{"compound": "PbSiTe3", "space_group": "P-31m", "method": "r2SCAN+rVV10", "mean atomic volume [Å3/atom]": 32.3}
{"compound": "TiO(SO4)·H2O", "space_group": "P212121", "method": "r2SCAN+rVV10", "formation energy from the elements [eV per atom]": -1.92}
{"compound": "MoSi2-type FeAl2", "space_group": "I4/mmm", "method": "PBEsol+DMFT at 600 K with a fixed double counting", "proportion of states on the magnetic ions at the poorer edge of the DMFT band gap, defined as 0 if the gap is absent or set by a broad band [%]": 0.00, "DMFT lasting moment m averaged over the Fe sites [μ_B]": 0.11}
{"compound": "C2N2SeS2", "space_group": "Pnma", "method": "r2SCAN+rVV10", "net spin moment [μ_B/atom]": 0.00}
{"compound": "Hf3LaN4", "space_group": "R-3m", "method": "r2SCAN", "calculated electronic band gap [eV]": 0.00}
{"compound": "Fe8O9", "space_group": "P1", "method": "HSE06", "calculated electronic band gap [eV]": 1.65}
{"compound": "LaAs5O9", "space_group": "Cm", "method": "r2SCAN+rVV10", "mean atomic volume [Å3/atom]": 16.4}
{"compound": "FeMnB2", "space_group": "Pmc21", "system": "double counting: fixed, bands: r2scan, kelvin: 600", "method": "r2SCAN+DMFT at 600 K with a fixed double counting", "proportion of states on the magnetic ions at the poorer edge of the DMFT band gap, defined as 0 if the gap is absent or set by a broad band [%]": 0.00}
{"compound": "wurtz-kesterite SnZnLi2S4", "experimental value": "band gap = 2.87 eV (powder, diffuse reflectance)", "method": "HSE06", "calculated electronic band gap [eV]": 3.37}
{"compound": "SnNi2Zr2", "space_group": "P4/mbm", "method": "r2SCAN", "incompressibility [GPa]": 146}
{"compound": "Zn2Sb2O7", "space_group": "C2/c", "method": "HSE06", "net spin moment [μ_B/atom]": 0.00}
{"compound": "Cu2HgGeSeS3", "space_group": "Cm", "system": "(11-1) surface", "method": "r2SCAN", "γ_surf [J/m2]": 0.43}